{"compound": "orthorhombic Ti3Ni3Ga2B", "space_group": "Amm2, No. 38", "system": "biaxial ε_∥ = +2%, (001) plane", "method": "SevenNet-l3i5 (machine-learned potential)", "remark": "doubtful: it relaxed to a cell whose proportions differ from the given one's by over 8%", "mean atomic volume [Å^3/atom]": 13.3}
{"compound": "ordered ReMoS2.5Se1.5", "system": "ultrathin sheet", "method": "DFT (PBE)", "calculated minimum vertical band gap [eV]": 0.423}
{"compound": "α-molybdenum ditelluride", "system": "biaxial ε_∥ = -2%, (0001) plane", "method": "DFT-LDA", "mean atomic volume [Å^3/atom]": 24.1, "expt.": "unstrained MoTe2 (P63/mmc): volume = 24.96 Å³/atom (diffraction)"}
{"compound": "orthorhombic Li2HgGeO4", "space_group": "C2221, No. 20", "system": "under uniaxial strain of -1.5% in the [010] direction", "method": "DFT (PBE)", "calculated bandgap energy [eV]": 1.64}
{"compound": "orthorhombic ordered Ta0.5Nb0.5WSe4", "space_group": "Pmm2, No. 25", "system": "biaxial ε_∥ = -1.2%, (010) plane", "method": "r2SCAN+D3(BJ)", "cell parameter a [Å]": 3.332, "b-axis length [Å]": 13.00, "c-axis length [Å]": 5.787, "density [g/cm^3]": 8.432, "average distance from each atom to its closest neighbor [Å]": 2.548, "smallest first-neighbour distance of tantalum [Å]": 2.548}
{"compound": "monoclinic ordered GeS0.125Se0.875", "space_group": "Cm, No. 8", "system": "biaxial ε_∥ = +0.8%, (001) plane", "method": "optB88-vdW", "remark": "doubtful", "reciprocal of the direction-averaged inverse hole effective mass [m_e]": 0.470}
{"compound": "rhombohedral IrCu", "space_group": "R-3m, No. 166", "system": "relaxed from C2/m", "method": "DFT (PBEsol)", "mean atomic volume [Å^3/atom]": 13.0}
{"compound": "trigonal NbMoS2Se2", "space_group": "P3m1, No. 156", "method": "optB88-vdW", "mean atomic volume [Å^3/atom]": 20.8}
{"compound": "orthorhombic AlB6N7", "space_group": "Fmm2, No. 42", "system": "at a pressure of 1 GPa", "method": "r2SCAN+D3(BJ)", "calculated minimum vertical band gap [eV]": 4.149}
{"compound": "orthorhombic ordered PbHf0.5Ti0.5O3", "space_group": "Pmm2, No. 25", "system": "biaxial ε_∥ = -0.8%, (001) plane", "method": "DFT (PBE)", "largest Pb–ligand distance in the first coordination shell [Å]": 2.905, "out-of-plane strain normal to (001) [%]": 1.685}
{"compound": "tetragonal Fe2CoNi", "space_group": "P4/mmm, No. 123", "method": "DFT (PBEsol)", "electronic DOS in a window of about ±0.4 eV centered on the Fermi energy [states/eV per atom]": 1.156, "spin polarization near the Fermi level [%]": -17.25, "largest on-site spin moment [μ_B]": 2.567}
{"compound": "monoclinic BiSb3Se4Te2", "space_group": "Pm, No. 6", "method": "HSEsol", "calculated bandgap energy [eV]": 0.52}